Calculated properties

When CrFeNiZn (P4mm, no. 99) is calculated with PW91, the volume per atom is 12.9 Å³/atom. We ran DFT (PBEsol) on GeSn2N4 (P21/m) and found that its volume per atom is 15.2 Å³/atom. We ran DFT (PBE) on O₆Pb₂SnTi (R3m, no. 160) and found that its volume per atom is 13.5 Å³/atom. When MoTaTe4 (P-6m2) (at 3 GPa) is calculated with PBE+D3(BJ), the volume per atom is 23.4 Å³/atom. We ran DFT (PBEsol) on VMnO4 (Cmmm) and found that its volume per atom is 9.3 Å³/atom. We ran MACE-MPA-0 (machine-learned potential) on Al₂GaN₃ (Cm, no. 8) (Cm chemical order, 44% hetero-pairs) and found that its volume per atom is 11.0 Å³/atom. We ran DFT (PBE) on Zr10Al6O (P-31m) and found that its volume per atom is 19.4 Å³/atom. We ran DFT (PBE) on cubic Pb2ScTaO6 (Fm-3m) and found that its volume per atom is 13.8 Å³/atom. We ran Tersoff (force field) on GeSi₇ (Pm, no. 6) and found that its volume per atom is 20.3 Å³/atom. When Ni2Ge (Pnma) is calculated with PET-MAD-S 1.6 (machine-learned potential), the volume per atom is 11.5 Å³/atom. When In5Ga3Se5S3 (Pm) (+2% biaxial strain in the (001) plane) is calculated with r2SCAN+D3(BJ), the volume per atom is 27.2 Å³/atom. We ran rev-vdW-DF2 on O₈PbSn₇ (Cm, no. 8) and found that its volume per atom is 18.1 Å³/atom. Experiment gives Si3N4 (P31c) a volume of 10.49 Å³/atom (diffraction). When α-silicon nitride (P31c, no. 159) is calculated with PET-MAD-S 1.6 (machine-learned potential), the volume per atom is 10.4 Å³/atom. When Pb2In2Se5 (P-3m1) is calculated with r2SCAN+rVV10, the volume per atom is 27.0 Å³/atom. We ran DFT (PBEsol) on MnMo (Cmmm, no. 65) and found that its volume per atom is 13.2 Å³/atom. When Fe₂MnNi₃ (Pmmm, no. 47) ((100)-plane biaxial strain: -1.2%) is calculated with MEAM (force field), the volume per atom is 11.4 Å³/atom.